DFT results

At the PBE level, tetragonal Ir2LaSi2 (space group P4/nmm) (+2% uniaxial strain along [001]) shows a volume of 17.9 Å³/atom. Experimentally, unstrained Ir2LaSi2 (I4/mmm) has a volume of 17.18 Å³/atom (diffraction).
According to LDA, β′-AgZn (space group Pm-3m) has a volume of 14.5 Å³/atom. In the lab, it shows a volume of 15.72 Å³/atom (diffraction).
At the vdW-DF-cx level, tetragonal IrLaGe (space group I41md) shows a volume of 22.5 Å³/atom.
At the PET-OMat-S (machine-learned potential) level, cubic Nb3Mg (space group Pm-3n) (+1% biaxial strain in the (001) plane) shows a volume of 18.8 Å³/atom.
At the PBE level, orthorhombic Zn6SnO7 (space group Imm2) shows a volume of 13.3 Å³/atom.
At the MACE-MPA-0 (machine-learned potential) level, hexagonal VBaSe3 (+3% biaxial strain in the (0001) plane) shows a volume of 26.0 Å³/atom. Experimentally, unstrained VBaSe3 (P63/mmc) has a volume of 24.87 Å³/atom (diffraction).
At the r2SCAN level, MgHgSe2 (space group R3m) (remark: doubtful: it includes the strain energy of another functional's geometry) shows an energy of formation of -0.83 eV/atom.
At the PBE level, trigonal Zn3SSe2 (space group P3m1) (remark: doubtful) shows a static permittivity of 10.4.
According to PBEsol, Mn4HgPb (space group P-6m2) has a density of states within about 0.2 eV of the Fermi level of 0.895 states/eV per atom, a spin polarisation near the Fermi level of 16.19 % and a largest spin moment on one atom of 3.414 μB.
At the non-SCC DFTB (tight binding) level, willemite-II Si3N4 (space group I-43d) shows a shear modulus (Hill average) of 148.1 GPa, a Young's modulus (Hill average) of 389.0 GPa and an energy relative to the P63/m structure of 18.68 meV/atom. Experiment gives Si3N4 (hexagonal) a Young's modulus of 304 GPa. Experiment gives Si3N4 (phase not stated) a shear modulus of 121 GPa (ceramic, 298 K, extrapolated to zero porosity).
At the PBEsol level, tetragonal SnTi2PbO6 (space group P4/mmm) (at 4.5 GPa) shows a lattice constant a of 3.881 Å, a lattice constant c of 7.761 Å, a density of 7.352 g/cm³, a mean distance to the nearest neighbour of 2.098 Å, a shortest distance from Pb to its first shell of neighbours of 2.744 Å and a longest distance from Pb to its first shell of neighbours of 2.757 Å.
At the LDA level, wurtzite CdS (+6.75% shear strain between [11-20] and [0001]) (remark: without LO-TO splitting) shows a top optical phonon of 306 cm-1. In experiments on CdS (F-43m), the highest zone-centre phonon is 246 cm⁻¹ (film, 4.1 nm, 100 K, in situ resonant Raman).
At the revPBE level, tetragonal Rh2SrP2 (space group I4/mmm) shows a volume of 19.1 Å³/atom.
According to PBE, orthorhombic Cd3F2Br2Cl2 (space group Fmmm) (-0.5% uniaxial strain along [001]) has a mean electron mass of 0.30 m_e.
At the PBE level, hexagonal Sn6Mn6Mg (space group P6/mmm) (spins ferromagnetic) shows a lattice constant a of 5.443 Å, a lattice constant c of 8.985 Å, a density of 7.679 g/cm³ and a mean distance to the nearest neighbour of 2.753 Å. In the lab, Sn6Mn6Mg (P6/mmm) shows a = 5.517, c = 9.032 Å (powder, X-ray diffraction).
According to PBEsol, cubic perovskite LaScO3 (on the lattice of ScInO3) has a calculated band gap of 2.73 eV. As measured, unstrained LaScO3 (Pnma) has a band gap of 6.0 eV (onset of optical conductivity).
At the PBE level, In3GaN4 (space group P3m1) (+3.6% biaxial strain in the (10-10) plane) shows a volume of 15.7 Å³/atom.
At the PBEsol level, MnPtNi6 (space group Fm-3m) (+0.75% uniaxial strain along [001]) shows a density of 11.03 g/cm³, a mean distance to the nearest neighbour of 2.512 Å, a shortest distance from Ni to its first shell of neighbours of 2.512 Å, a longest distance from Ni to its first shell of neighbours of 2.525 Å and a mean transverse strain of -0.272 %.
According to PBEsol, tetragonal CuLiO (space group I4/mmm) has a density of 4.309 g/cm³, a mean distance to the nearest neighbour of 1.869 Å, a lattice constant a of 8.351 Å, a lattice constant c of 3.823 Å and a mean distance from the Li site to its 4 nearest neighbours of 1.980 Å. Experiment gives it a = 8.514, c = 3.809 Å (diffraction).
According to LDA, rock-salt TiN (space group Fm-3m) has a lattice constant a of 4.177 Å, a density of 5.639 g/cm³, a mean distance to the nearest neighbour of 2.089 Å, a shortest distance from N to its first shell of neighbours of 2.089 Å and a longest distance from N to its first shell of neighbours of 2.089 Å. Measurements on it find a = 4.249 Å and a density of 5.43 g/cm³ (theoretical density).
According to PBE, cubic MoS3 (space group Pm-3m) has a density of states at the Fermi level of 0.746 states/eV per atom and a mean Fermi velocity of 5.200 10⁵ m/s.
At the PBE level, α-Bi2Mg3 (space group P-3m1) (remark: doubtful) shows a shear modulus (Hill average) of 14.59 GPa, a Young's modulus (Hill average) of 38.95 GPa, an elastic constant C11 of 60.39 GPa, an elastic constant C12 of 36.00 GPa, an elastic constant C13 of 23.03 GPa and an elastic constant C33 of 68.99 GPa. As measured, it has a shear modulus of 13.4 GPa (resonant ultrasound spectroscopy) and a Young's modulus of 36 GPa (by resonant ultrasound spectroscopy).
According to r2SCAN, tetragonal SnCdO2 (space group P4/nmm) (at 4.5 GPa) has a change in volume of -6.692 %.
According to B3LYP, rhombohedral Cd2SnPb2Te5 (space group R3m) has a calculated smallest direct gap of 1.376 eV.